Calculated properties

Task: estimate the r2SCAN with HSE06 band edges result for vanadium at the copper position in CuSrSF [P4/nmm] (remark: further charges may be stable).
Answer: emission bandwidth at 300 K for hole capture by a center of charge 0 0.37 eV

Task: estimate the r2SCAN result for dilute barium at the hafnium position in rock-salt HfN (remark: with a chemical potential of -1.16 eV for the replaced atom).
Answer: solution enthalpy referenced to the pure solute element 3.99 eV

Task: estimate the r2SCAN result for a (001) slab of Ba₃IrO₇ (barium iridium oxide) [P4/mbm] (a half-occupied layer of Ba₂O termination above 2 O).
Answer: work function φ 2.7 eV

Task: estimate the r2SCAN+U result for a (1̄11) slab of SrZnCrP₂O₈ [P1̄] (Zn (out of ZnO) termination above O (out of ZnO) and O).
Answer: local magnetic moment of the topmost Cr atoms 2.97 Bohr magnetons

Task: estimate the r2SCAN+U result for a (100) slab of Tutton salt Rb₂Ni(SeO₄)₂·6H₂O (O termination above O and RbH₃).
Answer: surface energy per unit area 0.3 J/m2

Task: estimate the r2SCAN with HSE06 band edges result for magnesium at the indium position in AgZn₂InS₄ (silver zinc indium sulfide) [I4̄2m] (defect formation energy minimized over growth conditions) (remark: further charges may be stable).
Answer: defect formation energy with E_F halfway between the VBM and CBM 0.29 eV

Q: What does r2SCAN give for potassium diffusing interstitially in garnet Al₅Y₃O₁₂ (1+ charge state) (remark: 1 of the search's elastic bands or relaxations gave no result, which could hide a lower path)?
A: The three-dimensional migration energy is 1.12 eV.

Q: What does r2SCAN+rVV10 with HSE06 band edges give for Se on Cd's site in CdZnSe2 [P-4m2] (remark: further charges may be stable)?
A: The double donor level (2+/+) above E_v is 0.09 eV, the double donor level (2+/+) below E_c is 1.75 eV, the donor level (+/0) above E_v is 0.46 eV, the donor level (+/0) below E_c is 1.38 eV, the transition level (0/2-) above E_v is 1.65 eV and the transition level (0/2-) below E_c is 0.19 eV.

Q: What does r2SCAN give for migration of the F_{O}–V_{O} pair in rutile SnO₂ (3+ charge state) (remark: The guest and the vacancy have formal charges of one sign, so they may repel, and be kept together only by the definition)?
A: The three-dimensional migration energy is 1.46 eV and the energy at the top of the highest solute-atom jump is 0.99 eV.

Task: estimate the r2SCAN+rVV10 result for a (110) slab of anti-Th3P4-type Y₄Sb₃ (a half-occupied layer of Y termination above Sb).
Answer: work function φ 3.1 eV

Task: estimate the HSE06 result for the (10-14) surface of As2Se2S [R-3m] (ending in As over Se, from the bulk band edges).
Answer: valence band maximum below the vacuum level 5.2 eV

Q: What does r2SCAN+rVV10 give for a (110) slab of rock-salt InTe (a half-occupied layer of InTe termination above InTe)?
A: The work function φ is 4.4 eV.

Q: What does r2SCAN give for a (001) slab of intermetallic Y₄RhPt₃ [Pmm2] (Y termination above Pt)?
A: The work function φ is 3.0 eV.

Q: What does r2SCAN give for a statistically disordered mixed crystal of TaₓZr₁₋ₓIr₃ (x = 0.5) [Pm3̄m]?
A: The heat of mixing is -10.7 meV atom⁻¹, the enthalpic interaction parameter is -0.172 eV per shared site, the ρ is 19.55 g cm⁻³ and the volume in excess of the Vegard's law prediction is 0.0 %.

Q: What does r2SCAN+rVV10 give for CuTa2S6 [C2/m]?
A: The center-to-center distance between adjacent layers in the bulk is 5.92 Å and the d_min (interlayer, atom to atom) is 3.43 Å.

Task: estimate the r2SCAN+rVV10 with HSE06 band edges result for bismuth on the fluorine site in Ca₅Bi₃F (calcium bismuth fluoride) [I4/mcm] (remark: further charges may be stable).
Answer: acceptor level (0/-) above E_v 0.19 eV and acceptor level (0/-) below E_c 0.23 eV

Task: estimate the r2SCAN result for Al and Cu on each other's sites in Cu2Al3 [P-3m1] (charge: 0).
Answer: ΔE for site exchange of a nearby atom pair 1.30 eV

Task: estimate the r2SCAN+rVV10 result for a (110) slab of C₆H₂Cl₄InN₂S₄ [Cmcm] (Cl (out of N₂H₂Cl) termination above 2 Cl (out of S₂Cl₂), In, 2 S (out of S₂Cl₂), N₂H₂ (out of N₂H₂Cl) and C₄Cl).
Answer: mean of the two principal surface stresses (tension positive) 0.0 N/m

Q: What does r2SCAN give for a (001) slab of AgHfF₅ (silver hafnium fluoride) [Immm] (F termination above AgHfF₃, from the bulk band edges)?
A: The electron affinity (EA) is 4.0 eV.

Q: What does r2SCAN give for the (10-11) surface of Ba3ZnTa2O9 [P-3m1] (ending in half a plane of ZnO2 over BaO)?
A: The perpendicular relaxation of the outermost zinc atoms away from the slab's central plane is -0.61 Å and the perpendicular relaxation of the outermost oxygen atoms away from the slab's central plane is -0.33 Å.

Q: What does r2SCAN with HSE06 band edges give for Mn on Sb's site in Sr3Al3Ge2SbO14 [P321] (remark: further charges may be stable)?
A: The number of unpaired electrons in the -1 charge state is 3 and the number of unpaired electrons in the -2 charge state is 4.

Task: estimate the r2SCAN result for CdCN₂ [R3̄m].
Answer: atomic volume 13 Å^3/atom
In the lab, CdCN2 (R-3m) shows a volume of 13.10 Å³/atom (diffraction).

Task: estimate the r2SCAN+rVV10 with HSE06 band edges result for a phosphorus monovacancy in Ba₂P₂S₆ [P2₁/c] (defect formation energy minimized over growth conditions).
Answer: ΔE_f(q = +3) with the Fermi energy at the VBM -0.24 eV, ΔE_f(q = +2) with the Fermi energy at the VBM -0.19 eV, ΔE_f(q = +1) with the Fermi energy at the VBM -0.35 eV, ΔE_f(q = 0) with the Fermi energy at the VBM 2.17 eV and ΔE_f(q = -1) with the Fermi energy at the VBM 4.14 eV

Task: estimate the r2SCAN+rVV10 result for a (101̄) slab of HfSe₃ (hafnium selenide) [P2₁/m] (a half-occupied layer of Se termination above Hf, a half-occupied layer of Se and Se, from the bulk band edges).
Answer: electron affinity (EA) 4.7 eV